According to AM05, SnIn2Ni3 in P6/mmm has an E_form of -0.25 eV per atom.

According to r2SCAN, Zn2AgCuRb2Se4 in C2/m (-1.6% [100] uniaxial strain) has a distance from rubidium to the furthest atom in its first coordination sphere of 4.492 angstrom and a ⟨ε⊥⟩ of 0.472 %.

At the r2SCAN level, GaInMgTe2S2 in P1 shows a ρ of 4.348 g cm⁻³, an average nearest-neighbor distance ⟨dNN⟩ of 2.448 angstrom, a lattice parameter a of 5.730 angstrom, a b lattice parameter of 5.985 angstrom, a cell length c of 7.044 angstrom and an average Mg-site bond length (4 nearest neighbors) of 2.640 angstrom.

According to M05, barium yttrium tantalate in C2/m has a theoretical Eg of 6.19 eV. Measurements on Ba2YTaO6 (Fm-3m) find a band gap of 4.6 eV (powder, diffuse reflectance).

According to HSE06, Zn2HgMgS4 in R3m (+2.4% biaxial strain parallel to (0001), zero out-of-plane strain) has a theoretical Eg of 1.86 eV.

At the PBEsol level, zinc metastannate in C2/m shows a lowest q = 0 optical phonon frequency ν_opt (minus sign if imaginary) of 72.66 1/cm.

At the HSE06 level, MgCuAl in P-62m shows an atomic volume of 16.5 Å³/atom.

According to HISS, CaAg2In in Fm-3m (on the lattice of YAg2In) has a N(E) within ~0.2 eV of EF of 0.341 states/eV per atom.